Simulation summary

CoPdNi [I4mm] by PBE => volume 12.5 Å³ per atom
InAs (indium arsenide) [P6_3/mmc] by PET-MAD-S 1.6 (machine-learned potential) => volume 23.3 Å³ per atom; vs experiment: InAs (F-43m): volume 27.79 Å³/atom (diffraction)
Sc4InN5 [R-3m], -0.8% biaxial strain in the (0001) plane by BLYP => volume 12.1 Å³ per atom
Cd2SeTe [P-4m2] by PBEsol => density 5.749 g/cm³, mean distance to the nearest neighbour 2.695 Å, lattice constant a 4.457 Å, lattice constant c 6.273 Å, shortest distance from Cd to another atom 2.664 Å
NbCoAl [Amm2] by PBE => lattice constant a 7.968 Å, lattice constant b 5.033 Å, lattice constant c 8.473 Å
Ti2Si3C5 [P3m1], +0.5% uniaxial strain along [0001] by HSE06 (remark: doubtful: it includes the strain energy of another functional's geometry) => energy relative to the unstrained cell 0.425 meV/atom
Sn4Ge3Pb3 [Imm2] by PBEsol => formation energy 0.18 eV per atom
NaScTe2 [I4/mcm], at 1 GPa by PBE+D3(BJ) => electron effective mass 0.60 electron masses
Zr2TiMoSi8 [P2] by LAK (remark: doubtful: it includes the strain energy of another functional's geometry) => formation energy -0.36 eV per atom
TiTaAl2 [P4/mmm] by PET-OMAD-S (machine-learned potential) => volume 16.0 Å³ per atom
CdGa2S4 [Fd-3m] by PBEsol => hole mass (harmonic mean over directions) 0.675 m_e, shear modulus (Hill average) 26.89 GPa, Young's modulus (Hill average) 72.74 GPa, elastic constant C11 96.54 GPa, elastic constant C12 74.90 GPa; vs experiment: CdGa2S4 (I-4): hole mass 0.59 m_e (single crystal, 10 K, analysis of measured exciton spectra)
In3Ga2AlN6 [Cm] by PET-MAD-S 1.6 (machine-learned potential) => shear modulus (Hill average) 79.35 GPa, Young's modulus (Hill average) 205.2 GPa, Poisson's ratio (Hill average) 0.293, Vickers hardness (empirical estimate) 11.98 GPa, longitudinal speed of sound in a polycrystal 6.587 km/s, transverse speed of sound in a polycrystal 3.565 km/s